Relaxed structures from a DFT study of Rh on Ta's site in LiTaO3 (R3c)

They can include metastable forms and reference structures, such as a clean host or a free molecule. Learned potentials proposed many of the starting structures, and made any amorphous part.

A periodic cell (Li16O48RhTa15, charge -2), relaxed in r2SCAN with forces of up to 0.30 eV/Å left:
80
Lattice="5.1374 -8.8982 0 -5.1374 -8.8982 0 -5.1374 -2.9661 -9.201" pbc="T T T"
Li -5.145 -11.83 -9.185
Li -7.665 -7.42 -9.185
Li -2.587 -7.444 -9.187
Li 0.003 -11.859 -9.022
Ta -5.138 -14.831 -8.478
Ta -7.706 -10.378 -8.485
Ta -2.573 -10.385 -8.481
Ta -5.13 -5.934 -8.486
O -4.162 -19.477 -7.518
O -4.15 -16.161 -7.513
O -6.784 -15.014 -7.513
O -1.658 -15.044 -7.528
O -4.47 -13.306 -7.518
O -6.688 -11.709 -7.528
O -1.601 -11.664 -7.513
O -4.232 -10.579 -7.522
O -7.044 -8.836 -7.526
O -1.917 -8.833 -7.538
O -4.129 -7.277 -7.523
O -4.506 -4.456 -7.515
Li -5.137 -8.897 -6.894
Li -2.46 -13.313 -6.834
Li -0.02 -9 -6.835
Li -2.644 -4.378 -6.829
Rh 0.006 -11.869 -6.287
Ta -2.57 -16.315 -6.191
Ta -5.134 -11.871 -6.187
Ta -2.567 -7.417 -6.188
O -3.55 -17.631 -5.213
O -3.227 -14.794 -5.22
O -6.12 -13.195 -5.219
O -1.041 -13.191 -5.167
O -3.509 -12.053 -5.204
O -5.785 -10.33 -5.224
O -0.632 -10.304 -5.167
O -3.565 -8.746 -5.219
O -6.055 -7.612 -5.216
O -0.925 -7.608 -5.218
O -3.214 -5.906 -5.215
O -3.456 -3.199 -5.17
Li 0.014 -14.776 -4.615
Li -2.527 -10.413 -4.605
Li 2.525 -10.396 -4.615
Li 0 -5.931 -4.508
Ta -2.491 -13.348 -3.932
Ta -0.035 -8.969 -3.936
Ta -5.139 -8.899 -3.884
Ta -2.608 -4.38 -3.931
O -1.639 -17.985 -2.908
O -1.561 -14.694 -2.901
O -4.203 -13.557 -2.931
O 0.928 -13.563 -2.894
O -1.936 -11.815 -2.89
O -4.149 -10.222 -2.908
O 1.017 -10.213 -2.892
O -1.667 -9.097 -2.903
O -4.476 -7.379 -2.913
O 0.64 -7.382 -2.935
O -1.565 -5.761 -2.939
O -1.897 -2.904 -2.904
Li 0.001 -11.864 -2.312
Li -2.531 -7.377 -2.268
Li 2.523 -7.401 -2.26
Li 0.018 -3.01 -2.265
Ta 0.002 -5.933 -1.651
Ta -0.003 -14.841 -1.586
Ta -2.567 -10.377 -1.588
Ta 2.577 -10.387 -1.586
O -0.99 -16.161 -0.613
O -0.642 -13.301 -0.617
O -3.566 -11.703 -0.608
O 1.573 -11.705 -0.613
O -0.922 -10.581 -0.61
O -3.221 -8.854 -0.614
O 1.928 -8.853 -0.613
O -1.005 -7.253 -0.638
O -3.491 -6.131 -0.61
O 1.644 -6.143 -0.635
O -0.641 -4.404 -0.641
O -0.92 -1.678 -0.607

A periodic cell (Li16O48RhTa15, atomic moments summing to 1.9 μB), relaxed in r2SCAN with forces of up to 0.32 eV/Å left:
80
Lattice="5.1374 -8.8982 0 -5.1374 -8.8982 0 -5.1374 -2.9661 -9.201" pbc="T T T"
Li -2.562 -16.318 -9.172
Li -5.129 -11.861 -9.171
Li -2.568 -7.413 -9.174
Li 0.007 -11.861 -9.124
Ta -5.137 -14.831 -8.482
Ta -7.706 -10.385 -8.485
Ta -2.565 -10.382 -8.483
Ta -5.141 -5.933 -8.48
O -4.206 -19.496 -7.488
O -4.136 -16.149 -7.515
O -6.782 -15.035 -7.52
O -1.651 -15.037 -7.526
O -4.486 -13.299 -7.522
O -6.702 -11.7 -7.516
O -1.541 -11.681 -7.484
O -4.211 -10.591 -7.522
O -1.916 -8.85 -7.524
O -7.06 -8.846 -7.527
O -4.13 -7.259 -7.521
O -4.501 -4.415 -7.493
Li -2.521 -13.342 -6.865
Li -5.137 -8.9 -6.87
Li -2.593 -4.431 -6.872
Li -0.001 -8.927 -6.848
Ta -2.564 -16.317 -6.187
Ta -5.132 -11.867 -6.186
Rh 0.012 -11.87 -6.246
Ta -2.572 -7.421 -6.188
O -3.564 -17.629 -5.217
O -3.187 -14.767 -5.229
O -6.154 -13.177 -5.223
O -0.974 -13.156 -5.201
O -3.492 -12.072 -5.214
O -0.646 -10.359 -5.208
O -5.778 -10.331 -5.228
O -3.569 -8.74 -5.222
O -6.055 -7.622 -5.222
O -0.923 -7.637 -5.223
O -3.205 -5.88 -5.228
O -3.545 -3.165 -5.203
Li -2.563 -10.389 -4.569
Li 2.554 -10.37 -4.579
Li -5.129 -5.924 -4.597
Li 0.009 -5.931 -4.564
Ta -2.552 -13.333 -3.89
Ta -5.138 -8.9 -3.881
Ta -0.005 -8.921 -3.898
Ta -2.581 -4.448 -3.892
O -1.646 -18 -2.919
O -1.556 -14.672 -2.929
O -4.204 -13.561 -2.917
O 0.918 -13.554 -2.921
O -1.928 -11.814 -2.903
O -4.136 -10.22 -2.916
O 1.008 -10.221 -2.917
O -1.653 -9.109 -2.926
O -4.486 -7.367 -2.923
O 0.635 -7.375 -2.924
O -1.569 -5.758 -2.918
O -1.921 -2.912 -2.936
Li -0.002 -11.863 -2.277
Li -2.564 -7.411 -2.269
Li 2.561 -7.416 -2.276
Li 0.007 -2.973 -2.273
Ta -0.004 -14.837 -1.585
Ta -2.566 -10.378 -1.58
Ta 2.577 -10.393 -1.584
Ta 0.006 -5.938 -1.592
O -0.995 -16.16 -0.613
O -0.642 -13.299 -0.626
O -3.57 -11.691 -0.601
O 1.57 -11.708 -0.624
O -0.919 -10.581 -0.617
O 1.943 -8.856 -0.608
O -3.214 -8.844 -0.62
O -1.005 -7.252 -0.615
O -3.502 -6.142 -0.603
O 1.65 -6.145 -0.614
O -0.637 -4.402 -0.625
O -0.918 -1.686 -0.612

A periodic cell (Li16O48RhTa15, charge +2, atomic moments summing to 1.9 μB), relaxed in r2SCAN with forces of up to 0.13 eV/Å left:
80
Lattice="5.1374 -8.8982 0 -5.1374 -8.8982 0 -5.1374 -2.9661 -9.201" pbc="T T T"
Li -7.681 -16.279 -9.167
Li -2.607 -16.323 -9.164
Li -5.119 -11.893 -9.159
Ta -5.135 -14.831 -8.493
Ta -7.708 -10.389 -8.475
Ta -2.571 -10.387 -8.483
Ta -5.149 -5.948 -8.502
O -4.229 -19.51 -7.464
O -4.108 -16.129 -7.522
O -6.773 -15.065 -7.527
O -1.622 -15.007 -7.489
O -4.513 -13.29 -7.526
O -6.723 -11.703 -7.498
O -1.539 -11.705 -7.474
O -4.209 -10.599 -7.516
O -1.906 -8.882 -7.48
O -7.067 -8.845 -7.523
O -4.124 -7.236 -7.518
O -4.484 -4.38 -7.483
Li -5.105 -17.759 -6.896
Li -7.672 -13.378 -6.911
Li -2.604 -13.349 -6.892
Li -5.136 -8.9 -6.843
Rh 0.01 -11.898 -6.264
Ta -2.553 -16.322 -6.189
Ta -5.142 -11.857 -6.185
Ta -2.574 -7.427 -6.193
O -3.596 -17.629 -5.234
O -3.173 -14.76 -5.22
O -6.174 -13.166 -5.213
O -0.916 -13.132 -5.24
O -3.489 -12.101 -5.222
O -0.673 -10.438 -5.236
O -5.768 -10.324 -5.225
O -3.577 -8.722 -5.217
O -0.917 -7.659 -5.215
O -6.06 -7.623 -5.214
O -3.195 -5.85 -5.242
O -3.577 -3.135 -5.232
Li -2.552 -19.228 -4.572
Li -5.133 -14.824 -4.624
Li -2.63 -10.396 -4.562
Li -5.098 -5.965 -4.554
Ta -2.633 -13.359 -3.855
Ta -5.14 -8.898 -3.875
Ta 0.032 -8.833 -3.852
Ta -2.541 -4.501 -3.85
O -1.908 -11.811 -2.966
O 0.999 -10.231 -2.962
O -1.653 -18.007 -2.924
O -1.563 -14.654 -2.933
O 0.924 -13.556 -2.935
O -4.232 -13.547 -2.885
O -4.128 -10.215 -2.915
O -1.63 -9.113 -2.948
O -4.494 -7.36 -2.92
O 0.672 -7.349 -2.885
O -1.561 -5.792 -2.882
O -1.935 -2.92 -2.944
Li -2.529 -16.322 -2.281
Li 0.001 -11.87 -2.285
Li -5.142 -11.831 -2.296
Li -2.593 -7.442 -2.276
Ta -0.006 -14.83 -1.581
Ta -2.557 -10.383 -1.591
Ta 2.571 -10.395 -1.593
Ta 0.003 -5.94 -1.523
O -1.005 -16.151 -0.612
O -0.638 -13.294 -0.632
O -3.568 -11.683 -0.609
O 1.57 -11.706 -0.632
O -0.915 -10.587 -0.631
O 1.942 -8.854 -0.612
O -3.196 -8.846 -0.621
O -0.991 -7.26 -0.579
O -3.508 -6.154 -0.592
O 1.65 -6.122 -0.574
O -0.658 -4.396 -0.595
O -0.923 -1.684 -0.611
Li -5.132 -8.888 -0.029

A periodic cell (Li16O48RhTa15, charge +4), relaxed in r2SCAN with forces of up to 0.82 eV/Å left:
80
Lattice="5.1374 -8.8982 0 -5.1374 -8.8982 0 -5.1374 -2.9661 -9.201" pbc="T T T"
Li -7.683 -16.252 -9.176
Li -2.65 -16.342 -9.187
Li -5.113 -11.92 -9.174
Ta -5.141 -14.837 -8.509
Ta -7.688 -10.37 -8.508
Ta -2.611 -10.373 -8.518
Ta -5.158 -5.995 -8.535
O -4.093 -16.121 -7.534
O -6.776 -15.097 -7.537
O -4.549 -13.285 -7.533
O -6.765 -11.711 -7.467
O -4.22 -10.613 -7.523
O -1.909 -8.919 -7.453
O -7.075 -8.836 -7.535
O -4.114 -7.245 -7.532
O -4.212 -19.532 -7.426
O -1.602 -14.983 -7.438
O -1.533 -11.686 -7.44
O -4.532 -4.388 -7.435
Li -5.112 -17.741 -6.911
Li -7.662 -13.411 -6.917
Li -2.656 -13.367 -6.907
Li -5.142 -8.905 -6.828
Rh -0.006 -11.895 -6.278
Ta -2.564 -16.326 -6.183
Ta -5.148 -11.862 -6.186
Ta -2.573 -7.439 -6.191
O -3.622 -17.662 -5.254
O -0.617 -10.465 -5.257
O -3.203 -5.836 -5.266
O -3.186 -14.774 -5.208
O -6.171 -13.173 -5.199
O -0.928 -13.111 -5.233
O -3.466 -12.107 -5.243
O -5.766 -10.335 -5.223
O -3.591 -8.72 -5.216
O -0.927 -7.657 -5.205
O -6.08 -7.646 -5.206
O -3.629 -3.155 -5.223
Li -5.14 -14.838 -4.666
Li -2.548 -19.224 -4.559
Li -2.641 -10.395 -4.567
Li -5.099 -6 -4.565
Ta -2.644 -13.372 -3.854
Ta -5.143 -8.905 -3.867
Ta 0.01 -8.84 -3.853
Ta -2.524 -4.511 -3.85
O 0.901 -13.552 -2.969
O -1.911 -11.816 -2.974
O 0.997 -10.239 -2.964
O -1.657 -18.027 -2.92
O -1.578 -14.671 -2.931
O -4.239 -13.543 -2.874
O -4.12 -10.224 -2.92
O -1.64 -9.116 -2.941
O -4.507 -7.361 -2.923
O 0.664 -7.362 -2.879
O -1.576 -5.803 -2.871
O -1.935 -2.93 -2.938
Li -2.533 -16.352 -2.336
Li -0.008 -11.865 -2.297
Li -5.138 -11.822 -2.336
Li -2.62 -7.45 -2.304
Ta -0.028 -14.834 -1.596
Ta -2.555 -10.383 -1.594
Ta 2.565 -10.408 -1.59
Ta -0.004 -5.952 -1.536
O -0.999 -16.156 -0.585
O -0.649 -13.298 -0.642
O -3.583 -11.671 -0.6
O 1.563 -11.717 -0.634
O -0.919 -10.596 -0.637
O 1.946 -8.86 -0.609
O -3.2 -8.848 -0.608
O -0.983 -7.273 -0.565
O -3.525 -6.166 -0.595
O 1.642 -6.112 -0.564
O -0.682 -4.412 -0.581
O -0.932 -1.683 -0.586
Li -5.131 -8.904 -0.132

A periodic cell (Li16O48RhTa15, charge -4), relaxed in r2SCAN with forces of up to 0.20 eV/Å left:
80
Lattice="5.1374 -8.8982 0 -5.1374 -8.8982 0 -5.1374 -2.9661 -9.201" pbc="T T T"
Li -5.141 -11.831 -9.179
Li -2.594 -7.452 -9.184
Li 0.019 -11.883 -8.966
Ta -5.128 -14.858 -8.51
Ta -7.709 -10.38 -8.485
Ta -2.549 -10.412 -8.506
Ta -5.119 -5.938 -8.484
O -4.401 -4.47 -7.59
O -4.167 -19.453 -7.529
O -4.144 -16.187 -7.513
O -6.791 -15.015 -7.501
O -1.658 -15.042 -7.507
O -4.49 -13.338 -7.475
O -6.687 -11.717 -7.527
O -1.601 -11.711 -7.54
O -4.235 -10.586 -7.519
O -1.952 -8.86 -7.497
O -7.026 -8.849 -7.515
O -4.143 -7.301 -7.517
Li -5.114 -8.912 -6.898
Li -2.449 -13.317 -6.818
Li -0.048 -9.033 -6.811
Li -2.634 -4.371 -6.828
Rh 0.008 -11.877 -6.277
Ta -2.572 -16.313 -6.202
Ta -5.109 -11.879 -6.217
Ta -2.537 -7.401 -6.208
O -3.553 -17.653 -5.21
O -3.241 -14.812 -5.206
O -1.047 -13.256 -5.176
O -6.117 -13.178 -5.19
O -3.488 -12.054 -5.204
O -5.796 -10.348 -5.208
O -0.726 -10.248 -5.159
O -3.567 -8.727 -5.186
O -6.065 -7.618 -5.207
O -0.912 -7.584 -5.217
O -3.242 -5.909 -5.202
O -3.435 -3.183 -5.157
Li 0.014 -14.794 -4.602
Li -2.545 -10.387 -4.604
Li 2.544 -10.397 -4.613
Li -0.006 -5.92 -4.495
Ta -2.605 -4.399 -3.953
Ta -2.486 -13.352 -3.936
Ta -0.024 -8.985 -3.947
Ta -5.125 -8.922 -3.917
O -1.654 -17.999 -2.91
O -1.569 -14.706 -2.889
O -4.211 -13.565 -2.94
O 0.909 -13.569 -2.89
O -1.918 -11.831 -2.879
O 1.008 -10.25 -2.899
O -4.139 -10.245 -2.916
O -1.658 -9.094 -2.869
O -4.507 -7.413 -2.869
O 0.641 -7.387 -2.923
O -1.561 -5.783 -2.946
O -1.912 -2.946 -2.848
Li 0.016 -11.877 -2.31
Li -2.525 -7.389 -2.257
Li 2.522 -7.41 -2.255
Li 0.024 -3.026 -2.24
Ta 0.007 -5.941 -1.66
Ta 0.018 -14.845 -1.605
Ta -2.561 -10.377 -1.594
Ta 2.603 -10.384 -1.61
O -0.982 -16.16 -0.579
O -0.662 -13.321 -0.59
O -3.556 -11.732 -0.633
O 1.574 -11.702 -0.584
O -0.918 -10.588 -0.6
O -3.228 -8.864 -0.603
O 1.901 -8.87 -0.605
O -1.003 -7.263 -0.637
O 1.655 -6.151 -0.645
O -3.466 -6.123 -0.621
O -0.632 -4.412 -0.649
O -0.911 -1.68 -0.604
Li -2.516 -4.446 0.001

A periodic cell (Li16O48RhTa15, charge -3, atomic moments summing to 1 μB), relaxed in r2SCAN with forces of up to 0.26 eV/Å left:
80
Lattice="5.1374 -8.8982 0 -5.1374 -8.8982 0 -5.1374 -2.9661 -9.201" pbc="T T T"
Li -2.588 -7.451 -9.191
Li -7.653 -7.424 -9.187
Li 0.035 -11.864 -8.971
Ta -5.138 -14.835 -8.477
Ta -7.701 -10.374 -8.488
Ta -2.566 -10.398 -8.48
Ta -5.116 -5.944 -8.497
O -4.175 -19.4 -7.584
O -4.396 -4.493 -7.621
O -4.148 -16.168 -7.514
O -6.779 -15.018 -7.512
O -1.65 -15.049 -7.513
O -4.467 -13.31 -7.512
O -6.693 -11.708 -7.511
O -1.601 -11.676 -7.514
O -4.234 -10.583 -7.519
O -7.028 -8.832 -7.528
O -1.924 -8.837 -7.532
O -4.128 -7.298 -7.522
Li -5.137 -8.897 -6.898
Li -2.416 -13.323 -6.803
Li -0.035 -9.024 -6.822
Li -2.645 -4.365 -6.823
Rh 0.003 -11.875 -6.283
Ta -2.582 -16.309 -6.19
Ta -5.132 -11.883 -6.187
Ta -2.56 -7.407 -6.182
O -3.554 -17.648 -5.216
O -3.254 -14.815 -5.215
O -1.082 -13.306 -5.176
O -6.119 -13.197 -5.219
O -3.505 -12.054 -5.197
O -5.784 -10.338 -5.217
O -3.57 -8.736 -5.21
O -6.064 -7.625 -5.209
O -0.926 -7.571 -5.215
O -3.227 -5.9 -5.216
O -3.45 -3.199 -5.166
O -0.734 -10.207 -5.145
Li 0.003 -14.799 -4.624
Li -2.551 -10.395 -4.586
Li 2.52 -10.402 -4.633
Li 0.002 -5.92 -4.487
Ta -2.486 -13.357 -3.929
Ta -0.036 -8.967 -3.932
Ta -5.145 -8.903 -3.884
Ta -2.611 -4.383 -3.924
O -4.226 -13.569 -2.951
O -1.641 -17.984 -2.903
O -1.574 -14.698 -2.864
O 0.912 -13.555 -2.897
O -1.921 -11.813 -2.901
O -4.148 -10.225 -2.913
O 1.014 -10.232 -2.896
O -1.662 -9.084 -2.859
O -4.481 -7.381 -2.914
O 0.645 -7.358 -2.926
O -1.576 -5.769 -2.938
O -1.892 -2.908 -2.893
Li 0.002 -11.863 -2.318
Li 2.517 -7.398 -2.256
Li 0.029 -3.023 -2.263
Li -2.524 -7.369 -2.242
Ta 0.009 -5.936 -1.662
Ta -0.001 -14.848 -1.581
Ta -2.566 -10.374 -1.587
Ta 2.579 -10.389 -1.588
O -3.556 -11.738 -0.654
O -0.641 -4.407 -0.658
O -0.981 -16.167 -0.601
O -0.639 -13.306 -0.606
O 1.576 -11.71 -0.605
O -0.915 -10.589 -0.604
O -3.219 -8.862 -0.606
O 1.922 -8.858 -0.615
O -1.002 -7.259 -0.649
O -3.471 -6.121 -0.643
O 1.65 -6.149 -0.632
O -0.928 -1.681 -0.603
Li -0.011 -8.861 -0.001

A periodic cell (Li16O48RhTa15, charge -1, atomic moments summing to 1 μB), relaxed in r2SCAN with forces of up to 0.16 eV/Å left:
80
Lattice="5.1374 -8.8982 0 -5.1374 -8.8982 0 -5.1374 -2.9661 -9.201" pbc="T T T"
Li -5.139 -11.844 -9.183
Li -7.68 -7.417 -9.18
Li -2.577 -7.429 -9.182
Li 0.011 -11.861 -9.067
Ta -5.137 -14.831 -8.479
Ta -7.704 -10.379 -8.486
Ta -2.568 -10.384 -8.482
Ta -5.137 -5.933 -8.483
O -4.183 -19.486 -7.508
O -4.142 -16.157 -7.512
O -6.782 -15.025 -7.514
O -1.652 -15.042 -7.526
O -4.478 -13.302 -7.518
O -6.693 -11.702 -7.525
O -1.566 -11.68 -7.501
O -4.215 -10.585 -7.519
O -7.051 -8.842 -7.524
O -1.921 -8.843 -7.531
O -4.131 -7.263 -7.52
O -4.506 -4.423 -7.504
Li -5.136 -8.897 -6.883
Li -2.486 -13.323 -6.843
Li -0.012 -8.971 -6.847
Li -2.623 -4.397 -6.847
Rh 0.007 -11.865 -6.259
Ta -2.57 -16.316 -6.186
Ta -5.134 -11.872 -6.185
Ta -2.567 -7.417 -6.186
O -3.558 -17.633 -5.213
O -3.21 -14.785 -5.222
O -6.145 -13.183 -5.223
O -1.015 -13.182 -5.177
O -3.506 -12.061 -5.205
O -5.78 -10.33 -5.225
O -0.64 -10.338 -5.185
O -3.567 -8.742 -5.22
O -6.057 -7.617 -5.217
O -0.925 -7.626 -5.218
O -3.212 -5.895 -5.219
O -3.497 -3.175 -5.191
Li 0.013 -14.793 -4.621
Li -2.544 -10.409 -4.605
Li 2.539 -10.385 -4.62
Li 0.001 -5.929 -4.532
Ta -2.509 -13.341 -3.915
Ta -0.02 -8.951 -3.915
Ta -5.138 -8.899 -3.883
Ta -2.603 -4.412 -3.908
O -1.642 -17.993 -2.911
O -1.563 -14.685 -2.905
O -4.2 -13.561 -2.93
O 0.923 -13.554 -2.902
O -1.931 -11.815 -2.895
O -4.143 -10.22 -2.909
O 1.011 -10.221 -2.903
O -1.657 -9.102 -2.91
O -4.481 -7.373 -2.916
O 0.634 -7.383 -2.932
O -1.57 -5.755 -2.933
O -1.91 -2.91 -2.917
Li -0.002 -11.864 -2.29
Li -2.544 -7.39 -2.276
Li 2.536 -7.411 -2.274
Li 0.016 -2.996 -2.278
Ta -0.004 -14.843 -1.584
Ta -2.569 -10.376 -1.584
Ta 2.58 -10.388 -1.585
Ta 0.007 -5.933 -1.628
O -0.992 -16.161 -0.608
O -0.64 -13.302 -0.618
O -3.569 -11.698 -0.604
O 1.573 -11.704 -0.615
O -0.922 -10.583 -0.611
O 1.935 -8.854 -0.611
O -3.216 -8.849 -0.614
O -1.003 -7.249 -0.629
O -3.494 -6.136 -0.609
O 1.646 -6.146 -0.625
O -0.636 -4.402 -0.633
O -0.919 -1.681 -0.606

A periodic cell (Li16O48RhTa15, charge +1, atomic moments summing to 2.8 μB), relaxed in r2SCAN with forces of up to 0.30 eV/Å left:
80
Lattice="5.1374 -8.8982 0 -5.1374 -8.8982 0 -5.1374 -2.9661 -9.201" pbc="T T T"
Li -2.583 -16.32 -9.166
Li -5.122 -11.879 -9.165
Li 0.006 -11.863 -9.164
Li -2.556 -7.395 -9.167
Ta -5.137 -14.831 -8.489
Ta -7.709 -10.387 -8.48
Ta -2.564 -10.385 -8.48
Ta -5.142 -5.93 -8.48
O -4.214 -19.507 -7.475
O -4.126 -16.143 -7.519
O -6.779 -15.046 -7.524
O -1.638 -15.025 -7.506
O -4.499 -13.296 -7.525
O -6.714 -11.704 -7.507
O -1.546 -11.693 -7.476
O -4.21 -10.594 -7.52
O -1.915 -8.861 -7.51
O -7.064 -8.848 -7.525
O -4.129 -7.247 -7.518
O -4.507 -4.39 -7.48
Li -2.57 -13.343 -6.876
Li -5.136 -8.899 -6.858
Li 0.01 -8.896 -6.877
Li -2.57 -4.457 -6.887
Ta -2.56 -16.323 -6.19
Ta -5.138 -11.862 -6.188
Rh 0.002 -11.87 -6.231
Ta -2.571 -7.425 -6.192
O -3.586 -17.638 -5.229
O -3.179 -14.766 -5.224
O -6.165 -13.172 -5.218
O -0.944 -13.143 -5.231
O -3.485 -12.084 -5.222
O -0.637 -10.403 -5.24
O -5.772 -10.329 -5.226
O -3.572 -8.735 -5.221
O -0.92 -7.65 -5.218
O -6.06 -7.626 -5.217
O -3.199 -5.867 -5.234
O -3.56 -3.142 -5.229
Li -2.561 -19.246 -4.574
Li -2.588 -10.395 -4.582
Li -5.11 -5.945 -4.588
Li 0.008 -5.933 -4.589
Ta -2.603 -13.345 -3.868
Ta -5.136 -8.899 -3.877
Ta 0.018 -8.872 -3.867
Ta -2.555 -4.485 -3.867
O -1.647 -18.003 -2.92
O -1.56 -14.66 -2.936
O -4.22 -13.551 -2.903
O 0.919 -13.552 -2.935
O -1.916 -11.812 -2.939
O -4.131 -10.221 -2.916
O 1.005 -10.222 -2.932
O -1.64 -9.114 -2.941
O -4.488 -7.364 -2.922
O 0.653 -7.362 -2.907
O -1.564 -5.776 -2.898
O -1.934 -2.915 -2.946
Li 0.002 -11.864 -2.282
Li -2.577 -7.429 -2.273
Li 2.586 -7.42 -2.282
Li -0.004 -2.951 -2.281
Ta -0.005 -14.833 -1.585
Ta -2.563 -10.383 -1.584
Ta 2.573 -10.392 -1.585
Ta 0.004 -5.937 -1.542
O -1.001 -16.154 -0.614
O -0.642 -13.297 -0.63
O -3.569 -11.686 -0.6
O 1.57 -11.708 -0.626
O -0.918 -10.585 -0.624
O 1.944 -8.856 -0.607
O -3.203 -8.844 -0.622
O -0.996 -7.257 -0.598
O -3.505 -6.147 -0.599
O 1.65 -6.132 -0.598
O -0.644 -4.398 -0.607
O -0.919 -1.689 -0.614

A periodic cell (Li16O48RhTa15, charge +3, atomic moments summing to 0.9 μB), relaxed in r2SCAN with forces of up to 0.64 eV/Å left:
80
Lattice="5.1374 -8.8982 0 -5.1374 -8.8982 0 -5.1374 -2.9661 -9.201" pbc="T T T"
Li -7.684 -16.254 -9.172
Li -2.617 -16.318 -9.162
Li -5.105 -11.906 -9.171
Ta -5.139 -14.834 -8.499
Ta -7.692 -10.374 -8.503
Ta -2.591 -10.371 -8.505
Ta -5.155 -5.964 -8.497
O -4.109 -16.124 -7.522
O -6.778 -15.076 -7.534
O -1.627 -15.01 -7.481
O -4.53 -13.283 -7.532
O -6.747 -11.701 -7.472
O -4.207 -10.604 -7.518
O -1.901 -8.898 -7.465
O -7.074 -8.844 -7.527
O -4.116 -7.245 -7.521
O -4.513 -4.386 -7.453
O -4.212 -19.517 -7.437
O -1.525 -11.685 -7.448
Li -5.098 -17.743 -6.89
Li -7.674 -13.391 -6.925
Li -2.627 -13.365 -6.908
Li -5.136 -8.9 -6.832
Rh 0.002 -11.88 -6.259
Ta -2.552 -16.321 -6.185
Ta -5.139 -11.86 -6.183
Ta -2.567 -7.429 -6.19
O -0.638 -10.442 -5.251
O -3.2 -5.838 -5.256
O -3.606 -17.638 -5.241
O -3.165 -14.761 -5.213
O -6.165 -13.173 -5.203
O -0.917 -13.12 -5.221
O -3.465 -12.099 -5.237
O -5.76 -10.333 -5.22
O -3.576 -8.722 -5.215
O -6.06 -7.637 -5.213
O -0.921 -7.64 -5.206
O -3.618 -3.145 -5.223
Li -5.12 -14.828 -4.655
Li -2.614 -10.391 -4.558
Li -5.095 -5.987 -4.574
Li -2.544 -19.211 -4.548
Ta -5.133 -8.899 -3.87
Ta 0.017 -8.838 -3.862
Ta -2.519 -4.502 -3.856
Ta -2.625 -13.352 -3.848
O 0.906 -13.541 -2.97
O 1.006 -10.229 -2.962
O -1.647 -18.017 -2.919
O -1.569 -14.665 -2.925
O -4.234 -13.546 -2.881
O -1.914 -11.809 -2.949
O -4.12 -10.217 -2.919
O -1.632 -9.113 -2.943
O -4.496 -7.352 -2.925
O 0.663 -7.359 -2.88
O -1.574 -5.794 -2.872
O -1.93 -2.922 -2.941
Li -2.534 -16.341 -2.309
Li -0.003 -11.854 -2.291
Li -5.134 -11.82 -2.299
Li -2.604 -7.452 -2.294
Ta -0.014 -14.825 -1.591
Ta -2.557 -10.381 -1.585
Ta 2.57 -10.402 -1.59
Ta 0.005 -5.938 -1.528
O -0.987 -16.151 -0.588
O -0.643 -13.291 -0.638
O -3.579 -11.671 -0.595
O 1.566 -11.709 -0.633
O -0.916 -10.585 -0.628
O 1.955 -8.855 -0.608
O -3.196 -8.836 -0.621
O -0.979 -7.265 -0.567
O -3.512 -6.147 -0.596
O 1.655 -6.114 -0.569
O -0.66 -4.404 -0.587
O -0.924 -1.682 -0.596
Li -5.12 -8.904 -0.085
